| compound | symmetry | case | method | remark | result | measured |
|---|---|---|---|---|---|---|
| orthorhombic MgSiO₃ | Ibam | - | MACE-MPA-0+D3(BJ) (machine-learned potential) | without LO-TO splitting | highest-frequency Γ mode without LO–TO splitting 1093 cm^-1 | MgSiO3 (R-3): highest zone-centre phonon = 802 cm⁻¹ (powder, 293 K, Raman spectroscopy) |
| orthorhombic ThCoGa₄ | Cmcm | - | WC | - | electronic density of states near the Fermi level (within about 0.4 eV) 0.432 states/eV per atom | - |
| orthorhombic Li₄TiO₄ | Cmcm | +6.75% shear deformation between [001] and [010] | hybrid DFT (HSE06) | - | computed lowest direct bandgap 6.429 eV | - |
| tetragonal Li₂VTe₂ | P4̄m2 | - | DFT-PBE | - | electronic density of states near the Fermi level (within about 0.2 eV) 0.493 states/eV per atom; spin polarization P close to the Fermi level 99.99 %; maximum spin magnetic moment on a single atom 2.451 μB | - |
| perovskite BaZrS3 | Pnma | +2% biaxial strain in the (100) plane | DFT-PBEsol | - | cell volume per atom 23.9 Å³/atom | - |
| L12 Pd₃Mn | - | - | DFT (r2SCAN) | - | net magnetic moment μ 1.24 μB/atom | - |
| orthorhombic Ge₂N₂O | Cmc2₁ | under biaxial strain of -3% in the (010) plane | DFT-PBE | - | a 9.176 Å; lattice parameter b 5.921 Å; c-axis lattice parameter 5.037 Å; calculated density 4.594 g/cm³; average nearest-neighbor distance ⟨d_NN⟩ 1.805 Å; shortest center-to-vertex distance in the O coordination polyhedron 1.785 Å | Ge2N2O (Cmc21): a = 9.312, b = 5.755, c = 5.105 Å (time-of-flight neutron diffraction, on the paper's own axes) |
| tetragonal TiAlC₂ | P4/mmm | - | rev-vdW-DF2 | - | bulk elastic modulus 217 GPa | - |
| rhombohedral Li₂NbOsO₆ | R3 | -2.4% biaxial strain parallel to (0001), zero out-of-plane strain | SevenNet-0 (machine-learned potential) | - | strain energy 9.885 meV per atom; avg. in-plane stress (+ = tension) -6.515 GPa | - |
| rhombohedral ZrTi₃N₄ | R3̄m | +1.6% biaxial strain parallel to (0001), zero out-of-plane strain | DFT-PBE | - | electronic density of states near the Fermi level (within about 0.2 eV) 0.411 states/eV per atom | - |
| Ga3Al2N5 | I-4m2 | +1.5% uniaxial strain along [001], other dimensions held | DFT-PBE | - | computed lowest direct bandgap 2.173 eV | Al0.4Ga0.6N (alloy, wurtzite, P63mc): band gap = 4.22 eV (film, 295 K, optical transmission) |
| monoclinic Si₅GeN₈ | Cc | under biaxial strain of +2% in the (001) plane | DFT (r2SCAN) | - | hole effective mass (harmonic mean over directions) 1.306 m_e; avg. in-plane stress (+ = tension) 9.440 GPa | - |
| orthorhombic InGaPSb | Pmm2 | -2.4% biaxial strain parallel to (001), zero out-of-plane strain | CHGNet 0.3.0 (machine-learned potential) | doubtful: it relaxed to a cell whose proportions differ from the given one's by over 8%; without LO-TO splitting | highest-frequency Γ mode without LO–TO splitting 242 cm^-1 | - |
| rhombohedral InAlO₃ | R3̄c | - | HSE06@PBE | - | computed E_gap 3.69 eV | - |
| η2-AlCu | - | - | PET-MAD-S 1.6 (machine-learned potential) | - | cell volume per atom 13.7 Å³/atom | volume = 14.03 Å³/atom (diffraction) |
| rhombohedral Na₂Nb₃S₆ | R32 | -1% [0001] uniaxial strain | DFT-PBEsol | - | strain energy 0.644 meV per atom; uniaxial stress σ (positive in tension) -0.848 GPa | - |
| orthorhombic NbRuCuAl | Pmmm | under biaxial strain of +1.6% in the (001) plane | DFT-PBEsol | - | cell volume per atom 14.5 Å³/atom | - |
| MgZn5Te6 | Pmm2 | - | HSE06@PBE | - | computed lowest direct bandgap 2.281 eV | - |
| monoclinic GaAlP₂ | Cm | - | DFT-PBEsol | - | hole effective mass (harmonic mean over directions) 0.275 m_e | - |
| Mg4Zn3O7 | R-3m | - | rigid-ion Morse (force field) | - | C44 102.1 GPa; Voigt-Reuss-Hill Poisson ratio ν_VRH 0.251; longitudinal wave speed c_L in a polycrystal 7.856 km s⁻¹; S-wave velocity of the polycrystalline material 4.529 km s⁻¹; Debye temperature from elastic constants 711.4 K | - |
| orthorhombic BaCaAl₈ | Cmmm | - | DFT-PBE | - | computed E_gap 0.00 eV | - |
| B2 MgRh | - | - | MACE-MPA-0 (machine-learned potential) | - | cell volume per atom 15.4 Å³/atom | volume = 14.88 Å³/atom (diffraction) |
| cubic MnFePt₆ | Fm3̄m | - | SevenNet-l3i5 (machine-learned potential) | - | shear modulus (VRH average) 91.00 GPa; Young's modulus (Voigt–Reuss–Hill average) 242.7 GPa; C11 326.5 GPa; C12 201.5 GPa; C44 117.1 GPa; Voigt-Reuss-Hill Poisson ratio ν_VRH 0.334 | - |
| tetragonal SnSi₂Ge₃ | I4̄m2 | - | revPBE | - | lowest Γ-point phonon frequency excluding acoustic modes (imaginary reported as negative) 61.63 cm^-1 | - |
| cubic RbCuF₃ | Pm3̄m | - | DFT-PBEsol | - | electronic density of states near the Fermi level (within about 0.4 eV) 0.347 states/eV per atom; shear modulus (VRH average) 35.80 GPa; Young's modulus (Voigt–Reuss–Hill average) 93.96 GPa; C11 125.1 GPa; C12 62.63 GPa; C44 39.21 GPa | - |
| monoclinic Cr₂AlBi | P2₁ | under biaxial strain of +1% in the (001) plane | DFT (LDA) | - | computed E_gap 0.00 eV | - |
| hexagonal diamond Si | P63/mmc | +2.4% uniaxial strain along [0001] | DFT (r2SCAN) | without LO-TO splitting | highest-frequency Γ mode without LO–TO splitting 509 cm^-1 | unstrained Si (4-layer polytype, P63/mmc): highest zone-centre phonon = 516 cm⁻¹ (powder, Raman at room temperature) |
| Mg2ZnO3 | P-3m1 | -1.5% uniaxial strain along [0001] | GW (G₀W₀@PBE) | - | computed E_gap 5.16 eV | - |
| SnGeSiO6 | P2 | - | HSE06@PBE | - | computed lowest direct bandgap 4.812 eV | - |
| CuAu-type InGaP₂ | - | under biaxial strain of +1% in the (001) plane | GFN1-xTB (tight binding) | - | strain energy 1.383 meV per atom; avg. in-plane stress (+ = tension) 0.917 GPa | - |
| monoclinic Rb₂N₂O₃S₃ | Pm | - | revPBE | - | computed lowest direct bandgap 1.276 eV | - |
| GaAl3O6 | R-3 | R-3 order with 12% unlike pairs | DFT (r2SCAN) | doubtful: it includes the strain energy of another functional's geometry | E − E(R3 ordering) 1.365 meV per atom | - |